Within HSE06, Cr2Sc2Ba3As2O5 (#139) (biaxially strained by -3% in the (100) plane) is found to have a calculated electronic band gap of 0.00 eV.

AuRh7 (Fm-3m) was studied in mBEEF, where its calculated electronic band gap equals 0.00 eV.

AuRbSe (#63) (biaxially strained by +1% in the (001) plane) was studied in PET-OMAD-S+D3(BJ) (machine-learned potential), where its mean atomic volume equals 29.0 Å³ per atom. In the lab, unstrained AuRbSe (Cmcm) shows a volume of 31.76 Å³/atom (diffraction).

Ni (nickel) (#166) was studied in PBEsol+SOC, where its electronic DOS in a window of about ±0.2 eV centered on the Fermi energy equals 1.783 states/eV per atom, its highest spin magnetic moment among all atomic sites equals 0.635 μ_B and its largest orbital moment magnitude on any atom equals 0.046 μ_B. Measurements on Ni (Fm-3m) find an ordered moment of 0.62 μB (for Ni, neutron scattering).

Within PET-MAD-S 1.6 (machine-learned potential), IrPd2Ge4 (P-1) is found to have a lowest q = 0 optical phonon frequency ν_opt (minus sign if imaginary) of 83.65 cm-1.

Within HSE06, SmKO2 (#166) (uniaxial strain ∥ [11-20]: +0.75%) is found to have a magnetic moment per atom of 1.25 μB/atom.

Within PBEsol, Zn4Y6CdMg (#123) is found to have an elastic stiffness coefficient c33 of 75.74 GPa, an elastic stiffness coefficient c44 of 46.84 GPa, a Poisson's ratio (Voigt–Reuss–Hill average) of 0.274, a speed of sound (longitudinal, polycrystalline) of 4.276 km s⁻¹, a shear sound speed (polycrystalline) of 2.387 km s⁻¹ and a Debye temperature ΘD from the average sound velocity of 277.6 K.

CoW2Ta (#225) was studied in PBEsol+SOC (remark: not the ground state), where its electronic DOS in a window of about ±0.2 eV centered on the Fermi energy equals 0.977 states/eV per atom, its highest spin magnetic moment among all atomic sites equals 1.145 μ_B and its largest orbital moment magnitude on any atom equals 0.164 μ_B.

Cd2ZnSe3 (P3m1) was studied in Stillinger-Weber (force field), where its mean atomic volume equals 25.9 Å³ per atom.

Ga2In2BAs5 (#160) was studied in LDA, where its calculated electronic band gap equals 0.00 eV.

Within r2SCAN+D3(BJ), C6HCl2N3O6 (C2) (remark: doubtful) is found to have an electron effective mass of 7.22 m0.

Within r2SCAN, chalcopyrite zinc germanium arsenide (#122) (biaxially strained by +3% in the (100) plane) is found to have a mean atomic volume of 23.3 Å³ per atom. Experiment gives unstrained ZnGeAs2 (I-42d) a volume of 22.40 Å³/atom (diffraction).

SrB2S4 (#148) (biaxially strained by +2% in the (0001) plane) was studied in r2SCAN, where its mean atomic volume equals 23.1 Å³ per atom. In experiments on unstrained SrB2S4 (R-3), the volume is 21.93 Å³/atom (diffraction).

SnPb5S5Se (#6) was studied in HSE06, where its calculated electronic band gap equals 0.28 eV.

O1-NiO2 (P-3m1) (+3.38% shear strain between [11-20] and [1-100]) was studied in r2SCAN+rVV10 (remark: doubtful), where its directional harmonic mean hole mass ⟨1/mh*⟩⁻¹ equals 2.705 m0.

PbTi2SnO6 (Fm-3m) (at 8 GPa) was studied in HSE06, where its mean atomic volume equals 11.6 Å³ per atom.